Calculated properties

rhombohedral FeLaO3
functional: PBE+U
maximum local magnetic moment: 3.82 Bohr magnetons
spontaneous magnetization: 0.00 T
ferromagnetic stabilization energy relative to the lowest competing magnetic order: -284 meV per magnetic atom
measured: FeLaO3 (Pnma): ordered moment = 3.77 μB (powder, for Fe, time-of-flight neutron diffraction), saturation magnetisation = 0.008294 T (weak ferromagnetism of canted antiferromagnet)

Ni2SeBr2 (P-3m1)
functional: r²SCAN+rVV10
density ρ: 5.84 g cm⁻³
ΔE vs. competing phases: 17 meV atom⁻¹
crystal binding energy relative to isolated atoms: 3.64 eV atom⁻¹